{"compound": "CdIrF6", "space_group": "#148", "method": "r2SCAN+D3(BJ)", "largest spin moment on one atom [μB]": 0.602}
{"compound": "Zr4V2Ge5", "space_group": "Ibam", "method": "r2SCAN", "volume [Å³ per atom]": 17.3}
{"compound": "Li2PdSe2", "space_group": "#36", "method": "PBEsol", "remark": "doubtful", "mean electronic relative permittivity": 12.61, "long-wavelength refractive index (mean over directions)": 3.551}
{"compound": "Gd2B3C2", "space_group": "Cmmm", "system": "+0.75% uniaxial strain along [001]", "method": "HSEsol", "magnetic moment [μB per atom]": 2.06}
{"compound": "Ta3WCo8", "space_group": "#160", "system": "without spin polarization", "method": "PBEsol", "lattice constant a [Å]": 4.687, "lattice constant c [Å]": 22.96, "density [g/cm³]": 13.66, "mean distance to the nearest neighbour [Å]": 2.455}
{"compound": "HfZrAsP", "space_group": "P-6m2", "method": "PET-MAD-S 1.6 (machine-learned potential)", "lowest optical phonon at the zone centre (negative if imaginary) [cm⁻¹]": 83.51}
{"compound": "Nb2WReS8", "space_group": "#25", "method": "rVV10", "volume [Å³ per atom]": 19.1}
{"compound": "GdRhGa", "space_group": "P-62m", "method": "PBEsol", "density [g/cm³]": 9.773, "mean distance to the nearest neighbour [Å]": 2.725, "lattice constant a [Å]": 7.111, "lattice constant c [Å]": 3.840, "mean distance from the Gd site to its 15 nearest neighbours [Å]": 3.219}
{"compound": "SrCaNi8Sn4", "space_group": "#97", "method": "r2SCAN-L", "calculated band gap [eV]": 0.00}
{"compound": "In4AlN5", "space_group": "Cm", "system": "-1.5% biaxial strain in the (001) plane, other dimensions held", "method": "PBEsol", "energy relative to the unstrained cell [meV/atom]": 7.217, "mean in-plane stress, positive in tension [GPa]": -5.300}
{"compound": "BiF3", "space_group": "Fm-3m", "method": "PET-OMAD-S (machine-learned potential)", "volume [Å³ per atom]": 11.5, "observed": "volume = 12.10 Å³/atom (295 K, diffraction)"}
{"compound": "ordered Sc4.5Al1.5N", "space_group": "#164", "system": "(0001) in-plane biaxial strain of -1.5%", "method": "r2SCAN", "volume [Å³ per atom]": 18.2}
{"compound": "La2Rh2PdSn3", "space_group": "#38", "method": "PET-MAD-S 1.6 (machine-learned potential)", "shear modulus (Hill average) [GPa]": 22.98, "Young's modulus (Hill average) [GPa]": 63.10, "Poisson's ratio (Hill average)": 0.373, "longitudinal speed of sound in a polycrystal [km/s]": 3.674, "transverse speed of sound in a polycrystal [km/s]": 1.654, "elastic Debye temperature [K]": 194.2}
{"compound": "C2H5PO2", "space_group": "#1", "system": "P = 4 GPa", "method": "optPBE-vdW", "volume [Å³ per atom]": 8.3}
{"compound": "Ba3CaSn2O9", "space_group": "#164", "system": "ε_biax = -3% in the (10-10) plane, all other strains zero", "method": "vdW-DF-C09", "density of states within about 0.4 eV of the Fermi level [states/eV per atom]": 0.810}
{"compound": "Ce4CuIn3", "space_group": "P4/mmm", "method": "PET-OMat-S (machine-learned potential)", "bulk modulus [GPa]": 45}
{"compound": "MgAl2HfO6", "space_group": "R3", "method": "MACE-MPA-0 (machine-learned potential)", "bulk modulus [GPa]": 168}
{"compound": "Co2NiAl5", "space_group": "#107", "system": "+2.4% [100] uniaxial strain, lateral dimensions fixed", "method": "LDA", "density of states within about 0.2 eV of the Fermi level [states/eV per atom]": 0.499}
{"compound": "SnTiCl6", "space_group": "Fm-3m", "method": "LDA", "bulk modulus [GPa]": 38}
{"compound": "chalcopyrite ZnSiAs2", "space_group": "#122", "system": "ε_biax = -3.6% in the (110) plane, all other strains zero", "method": "HSEsol", "calculated smallest direct gap [eV]": 1.335, "observed": "unstrained ZnSiAs2 (chalcopyrite, I-42d): smallest direct gap = 2.13 eV (300 K, A transition, pseudodirect material)"}
{"compound": "Ga5Al2As4P3", "space_group": "#160", "method": "r2SCAN", "electron effective mass [electron masses]": 0.19}
{"compound": "Li2SiF6", "space_group": "P321", "method": "HSE06", "calculated band gap [eV]": 11.02}
{"compound": "Ta4RhSi", "space_group": "#97", "method": "HSE06", "formation energy [eV per atom]": -0.56}
{"compound": "TiCu2Al", "space_group": "#194", "method": "r2SCAN", "volume [Å³ per atom]": 13.9, "observed": "TiCu2Al (Fm-3m): volume = 13.66 Å³/atom (diffraction)"}